First-principles data

Ga2NAs (R3m) by PBE -> volume 17.4 Å³ per atom
Cd2Zr (P63/mmc) by optB88-vdW -> volume 21.0 Å³ per atom
TaMoIrCo5 (Amm2) by PBE -> longest distance from Ir to its first shell of neighbours 2.724 Å
SnGe (P63mc), +2.4% uniaxial strain along [0001] by PBEsol (remark: without LO-TO splitting) -> top optical phonon 230 cm⁻¹
AlCuNiTi (P4mm), -1.2% biaxial strain in the (001) plane by PBEsol -> density of states within about 0.2 eV of the Fermi level 0.847 states/eV per atom, mean Fermi velocity 3.556 10⁵ m/s, spin polarisation near the Fermi level 6.04 %, largest spin moment on one atom 0.302 μB, energy relative to the unstrained cell 1.566 meV/atom, mean in-plane stress, positive in tension -1.255 GPa
Sn2V3Nb3 (R32) by WC (remark: without LO-TO splitting) -> top optical phonon 237 cm⁻¹
Sn4Co3CaO12 (Im-3) by r²SCAN -> net moment 0.15 μB per atom
Ge2MoCrTe6, two-dimensional crystal, -1% biaxial strain in its plane by PBE -> electron affinity 4.80 eV
GaCo4Ge3 (R3), +2% biaxial strain in the (11-20) plane, other dimensions held by LDA -> density of states within about 0.2 eV of the Fermi level 0.871 states/eV per atom, spin polarisation near the Fermi level -30.90 %, largest spin moment on one atom 0.203 μB
ordered Ga0.5In0.25Al0.25As (P3m1) by PBE0 -> calculated band gap 1.33 eV
6H-silicon carbide (P63mc), started as P63mc (form 2) by PBE -> volume 10.6 Å³ per atom [measured: volume = 10.36 Å³/atom (6-layer polytype, diffraction)]
cubic indium nitride, +2% biaxial strain in the (111) plane by r²SCAN -> volume 16.1 Å³ per atom [measured: unstrained InN (P63mc): volume = 15.39 Å³/atom (diffraction)]
Ga2YN3 (P21/m) by r²SCAN -> calculated band gap 1.56 eV
rock-salt lanthanum monoselenide by PW91 -> volume 28.4 Å³ per atom [measured: volume = 27.82 Å³/atom (diffraction)]
Pb4SnSeTe4 (Imm2) by PBEsol (remark: doubtful: it includes the strain energy of another functional's geometry) -> energy of formation -0.35 eV per atom
VLiCs2S4 (Fddd) by HSE06 -> calculated band gap 2.65 eV